Computed values

Calculations on a (110) slab of CoFe (about 12 Å thick) with r2SCAN yield a WF of 4.89 eV.
With PW91, we obtain for the (110) surface of B2 ScAg (Pm-3m) (9.7 Å film) a specific surface energy of 1.25 J/m2.
With PBEsol, we obtain for a neutral In vacancy (site 1 of 3) in In3GaN4 (P3m1) (32-atom cell) a total spin moment per cell of 2.953 μB and a largest on-site spin moment of 0.516 μB.
Calculations on F substituting for O in Ti2CO (R-3m) (1 in 7) with SevenNet-l3i5 (machine-learned potential) yield a substitutional energy of 0.99 eV.
Calculations on the (001) face of reidite (O₄SiZr) (I4₁/a, no. 88) (5.3 Å film) with PBE+rVV10L yield a calculated band gap of 4.04 eV. Experiment gives bulk O4SiZr (phase not stated) a band gap of 6.5 eV.
With PBE, we obtain for a fluorite-type NiSi₂(111) slab (12.4 Å film) a DOS within ~0.2 eV of E_F of 0.303 states/eV per atom.
Calculations on Ir incorporated on the Pt sublattice in α-Pt₂Si (1 in 16) with PET-OMat-S (machine-learned potential) yield a substitutional energy of -0.07 eV.
Calculations on GeN₄Si₂ (Pm, no. 6) with PBE yield a cell parameter a of 7.785 angstrom, a unit-cell edge length b of 2.985 angstrom and a unit-cell parameter c of 7.814 angstrom.
Calculations on an ilmenite CdO₃Sn(0001) slab (19.7 Å film) with LDA yield a calculated E_g^dir of 1.443 eV. Experiment gives bulk CdO3Sn (ilmenite, R-3) a band gap of 3.07 eV.
Calculations on ZrO2 (P42/nmc) with SevenNet-0 (machine-learned potential) yield an average volume per atom of 11.8 Å³ per atom. Measurements on ZrO2 (P42/nmc) find a volume of 11.13 Å³/atom (diffraction).
With HSE06, we obtain for a sheet of C (R-3m) (3 layers) (remark: doubtful) a WF of 4.34 eV. Experimentally, C (graphene monolayer, P63/mmc) has a work function of 4.63 eV (monolayer, ultraviolet photoelectron spectroscopy).
With PBE, we obtain for Ti2TaVSi4 (Pmm2) a DOS within ~0.4 eV of E_F of 0.578 states/eV per atom.